## sodium aluminum oxide NaAlO2 [P6_3/mmc, #194]
DFT-LDA results
volume per atom: 10.8 Å^3/atom

## MoIr3 [P63/mmc], -1.2% biaxial strain in the (11-20) plane
DFT (PBEsol) results
volume per atom: 14.0 Å^3/atom
expt.: unstrained MoIr3 (P63/mmc): volume = 14.29 Å³/atom (diffraction)